Simulation summary

Compound  Symmetry  Case  experiment  Method  Remark  Result
rhombohedral LaFeO3  R-3c  spins alternating (0001) planes  LaFeO3 (Pnma): volume 12.11 Å³/atom (diffraction)  GGA-PBE  -  average volume per atom 12.4 Å³ per atom
MgSnGe2O4  Cm  -  -  rev-vdW-DF2  -  average volume per atom 13.9 Å³ per atom
SiCu3  Pm-3m, cubic  -  -  DFT-LDA  -  density of states within about 0.2 eV of the Fermi energy 0.265 states/eV per atom
L12 InPt3  Pm-3m  -  Debye temperature 272 K (Cu3Au type, calorimetric, extrapolated to 0 K)  r2SCAN+rVV10  -  elastic tensor component C44 94.45 GPa; Poisson's ratio νH in the Hill approximation 0.353; polycrystalline longitudinal elastic wave velocity vl 4.268 km s⁻¹; polycrystalline shear wave velocity 2.034 km s⁻¹; ΘD (elastic) 269.9 K
NaBaCeNbO6  F-43m  -  -  DFT-LDA  doubtful: it includes the strain energy of another functional's geometry  formation energy -3.16 eV per atom
intermetallic La2Ag3Ni3Al4  Amm2, orthorhombic  -  -  vdW-DF-C09  -  formation energy -0.36 eV per atom
stannite-type CoCu2SiS4  -  +0.8% (001) biaxial strain  -  optB88-vdW  -  net spin moment 0.00 μB/atom
SrGeS3  R32, rhombohedral  -  -  GGA-PBE  doubtful  density of states within about 0.2 eV of the Fermi energy 0.063 states/eV per atom